First-principles data

* trigonal Sc₃C₂I (P3̄m1): PET-OMAD-S (machine-learned potential) B_0 97 GPa
* tetragonal NbAs (I4₁md): LAK B_0 156 GPa [measured: bulk modulus = 179.6 GPa (tetragonal, powder, 300 K, high-pressure XRD)]
* trigonal CH (P3̄m1): rev-vdW-DF2 B_0 81 GPa
* orthorhombic Hf₂N₂O (Cmc2₁): DFT (PBEsol) B_0 86 GPa
* tetragonal Nb₂KRbO₆ (P4/mmm): SevenNet-l3i5 (machine-learned potential) B_0 173 GPa
* TaC (P63mc): DFT (PBE) B_0 223 GPa [measured: TaC (Fm-3m): bulk modulus = 330 GPa]
* cubic Cu₂Se (Pn3̄m): DFT (PBE) (remark: doubtful) B_0 50 GPa
* Ba2SrTi3O9 (P-3m1): SevenNet-l3i5 (machine-learned potential) B_0 163 GPa
* W: DFT (PBEsol) B_0 327 GPa [measured: bulk modulus = 300 GPa (single crystal, from single-crystal elastic constants)]
* Co2AuIn2 (P3m1): PET-OMat-S (machine-learned potential) B_0 99 GPa
* trigonal Ge₂SSe₃ (P3m1): DFT (LDA) B_0 41 GPa
* monoclinic CoPdPt₂Si₄ (Pm): PET-OMat-S (machine-learned potential) B_0 171 GPa
* tetragonal GeSi₃ (P4̄m2): DFT (r2SCAN) B_0 91 GPa
* Pb2TiSnO6 (P4/mmm): DFT (PBE) B_0 159 GPa
* trigonal AgMg (P3m1): EAM (force field) B_0 61 GPa [measured: AgMg (beta', Pm-3m): bulk modulus = 64.8 GPa (single crystal, 350 K, from single-crystal elastic constants)]
* tetragonal Cu₃Mn₅ (I4/mmm): MACE-MPA-0 (machine-learned potential) (remark: not the ground state) B_0 114 GPa
* trigonal ZnHgSTe (P3m1): DFT (PBEsol) B_0 50 GPa
* rhombohedral Sb₂S₃ (R3̄m): PBE+D3(BJ) B_0 38 GPa [measured: Sb2S3 (Pnma): bulk modulus = 27.2 GPa (300 K, synchrotron powder XRD)]
* monoclinic ZnHgS₂ (Cm): PET-OMAD-S (machine-learned potential) B_0 66 GPa
* Zn4SeO7 (F-43m), on the lattice of Zn4TeO7: DFT (LDA) B_0 111 GPa
* orthorhombic Co₃Fe₄Mn (Cmm2): MACE-MPA-0 (machine-learned potential) B_0 172 GPa
* tetragonal YGe₂NbO₈ (I4̄): MACE-MPA-0 (machine-learned potential) B_0 184 GPa
* tetragonal AlGa₂Sb₃ (I4̄m2): DFT (r2SCAN) B_0 54 GPa
* zinc-blende ZrC (F4̄3m): WC B_0 158 GPa [measured: ZrC (Fm-3m): bulk modulus = 206 GPa (298 K)]